Simulation summary

| Formula | Space group | System | Theory | Remark | Magnetic moment [μB per atom] | observed |
|---|---|---|---|---|---|---|
| Cu₃FeSe₂S₂ | Cmm2 | (1,1) superlattice | HSE06 hybrid DFT | - | 0.4 | - |
| Mn2Cu5Ni5 | Pmc21 | 2 + 2 superlattice | HSE06 hybrid DFT | - | 1.1 | - |
| Ni₂MnFe | Pmma | (2,2) superlattice | r2SCAN-L | not the ground state | 1.4 | - |
| MnFeIr₄Co₂ | Pmmm | (1,1) superlattice | HSE06 hybrid DFT | - | 1.3 | - |
| InCrFBrCl | Pmmm | (3,3) superlattice | HSE06 hybrid DFT | - | 0.8 | - |
| CoNi | P4/mmm | (3,3) superlattice | PBEsol+SOC | - | 1.1 | CoNi (Fm-3m): saturation moment per atom 1.2 μB (extrapolated to 0 K and infinite field, magnetic induction) |
| HoCsS₂ | R-3m | - | r2SCAN meta-GGA | not the ground state; doubtful: the cell isn't fully relaxed | 1.0 | - |
| MoNi₃ | Pm-3m | - | r2SCAN meta-GGA | - | 0.5 | - |
| NpO₂F₂ | - | two-dimensional structure, bilayer, 0° twist, O atop F | BEEF-vdW | - | 0.2 | - |
| CoPt₃ | Pm-3m | - | HSE06 hybrid DFT | - | 0.8 | saturation moment per atom 0.7 μB |
| KDyO2 | R-3m | - | DFT (PBEsol) | - | 1.2 | - |
| WRh2Co | Ama2 | - | HSE06 hybrid DFT | - | 0.4 | - |
| Nb₂Ta₂Co₆AgIr | R3m | (2,2) superlattice | r2SCAN meta-GGA | - | 0.9 | - |
| FeCoRuGe | P3m1 | 3 + 3 superlattice | BLYP | - | 1.2 | FeCoRuGe (F-43m): saturation moment per atom 1.25 μB (5 K, isothermal magnetisation) |
| CsTmO₂ | R-3m | - | HSE06 hybrid DFT | - | 0.5 | - |
| GdZr₂Pd₂ | I4/mmm | - | MVS | - | 1.5 | - |